First-principles data

Formula, Symmetry, System, Functional, Remark, Result, lab value
LaTaO₄, "P2/c, #13", uniaxial strain ε = +1% along [001], DFT (PBEsol), -, "orientationally averaged effective hole mass (harmonic average) 1.851 m0; E_strained − E_unstrained 0.784 meV/atom; uniaxial stress (+ tensile, − compressive) 1.837 GPa", -
ordered Al₀.₂₅Ga₀.₇₅As, "P1, #1", "Cm-ordered, unlike-pair fraction 42%", DFT-LDA, -, lattice constant a 3.970 angstrom; cell parameter along the b axis 6.877 angstrom; c-axis length 7.653 angstrom; crystal density 4.980 g/cm³; mean nearest-neighbour (NN) spacing 2.435 angstrom, -
IrPt₂NiSi₄, "Pm, #6", -0.75% biaxial strain parallel to (100), DFT (PBE), -, lattice constant a 5.472 angstrom; cell parameter along the b axis 3.510 angstrom; c-axis length 5.948 angstrom; crystal density 10.95 g/cm³; mean nearest-neighbour (NN) spacing 2.389 angstrom; minimum distance from Si to its nearest neighbors 2.363 angstrom, -
NbMo, "Cmmm, #65", -, DFT (PBEsol), -, wavenumber of the lowest-lying optical phonon at the Brillouin zone centre (negative if imaginary) 196.2 1/cm, -
ordered Sc₀.₅Al₀.₅N, "P3m1, #156", -, r2SCAN meta-GGA, -, V/N 12.4 Å^3/atom, -
B20 RuGe, -, -, DFT (PBE), -, crystal density 9.855 g/cm³; mean nearest-neighbour (NN) spacing 2.468 angstrom; lattice constant a 4.892 angstrom; mean distance between the germanium site and the 13 closest atoms 2.821 angstrom, "a = 4.846 Å (FeSi type, x-ray diffraction)"
TaNbO₅, "Cmcm, #63", -, MACE-MPA-0 (machine-learned potential), -, V/N 19.3 Å^3/atom, -
rutile GeO₂, "P4₂/mnm, #136", -, DFT (PBEsol), -, ΔH_f -1.74 eV per atom, "formation enthalpy -580 kJ/mol (tetragonal, 298 K)"
InGa3Se3S, P3m1, -, PET-MAD-S 1.6+D3(BJ) (machine-learned potential), -, elastic stiffness c44 9.91 GPa, -
PrCrRe₃Si₂, "Pnnm, #58", -, DFT (PBE), -, V/N 16.6 Å^3/atom, -
KRuMnAs2, I-4m2, -, PET-OMat-S (machine-learned potential), -, ΔH_f -0.38 eV per atom, -
RhO₂, "Fm3̄m, #225", -, BLYP, -, mean density of states in a window of roughly ±0.2 eV centred on E_F 0.481 states/eV per atom; average v_F 4.445 10⁵ m/s; energy relative to the rutile phase 312.8 meV/atom, -
Ca4ZnO5, R-3m, -, PW91, -, orientationally averaged effective hole mass (harmonic average) 0.959 m0, -
AlB2-type ScB₂, "P6/mmm, #191", uniaxial strain ε = -0.5% along [11̄00], DFT (PBEsol), -, lattice constant a 3.114 angstrom; c-axis length 3.482 angstrom; crystal density 3.770 g/cm³; mean nearest-neighbour (NN) spacing 2.031 angstrom; minimum distance from B to its nearest neighbors 1.795 angstrom; distance from boron to the furthest atom in its first coordination sphere 1.803 angstrom, "unstrained ScB2 (AlB2 type, P6/mmm): a = 3.147, c = 3.516 Å (298 K); unstrained ScB2 (hexagonal, P6/mmm): density 3.67 g/cm³ (theoretical density)"
NiSnSe, "P2₁3, #198", -3% biaxial strain parallel to (111), PET-MAD-S 1.6 (machine-learned potential), -, E_strained − E_unstrained 20.06 meV/atom; mean in-plane normal stress in the tension-positive convention -6.054 GPa, -
SnO, -, "nanosheet, uniaxially strained in-plane by +4%, normal to a shortest lattice vector", DFT (PBEsol), -, E_vac − E_CBM 3.03 eV, -
wurtzite CuCl, -, +0.5% biaxial strain parallel to (0001), SevenNet-l3i5 (machine-learned potential), without LO-TO splitting, highest-frequency Γ mode without LO–TO splitting 234 1/cm, "unstrained CuCl (F-43m): highest zone-centre phonon 166 cm⁻¹ (4.2 K, inelastic neutron scattering)"
MgZnSc₄O₈, "F4̄3m, #216", -, revPBE, -, calculated band gap 3.76 eV, -
Cs2LiBiBr6, Fm-3m, -, HSE06@PBE, -, calculated minimum direct band gap 4.121 eV, -
TaTiSiGe, "Pm, #6", -, DFT-LDA, -, V/N 15.0 Å^3/atom, -
Na₃YBr₆, "Fm3̄m, #225", at 6 GPa, r2SCAN meta-GGA, -, V/N 28.5 Å^3/atom, -
Si3Sn, P3m1, at 1.5 GPa, GFN1-xTB (tight binding), -, V/N 23.7 Å^3/atom, -
In₂SSeTe, "R3m, #160", -, PBE+D3(BJ), doubtful: the result may have an error that comes from the set-up or the analysis, average distance from the In site to its first coordination shell 2.778 angstrom, -
Mg₆S₃SeTe₂, "P3m1, #156", -, PET-OMat-S (machine-learned potential), -, G_H 15.39 GPa; polycrystalline Young's modulus (Hill) 41.32 GPa; elastic stiffness c11 66.91 GPa; elastic stiffness c12 37.06 GPa; elastic stiffness c13 28.41 GPa; elastic stiffness c33 71.74 GPa, -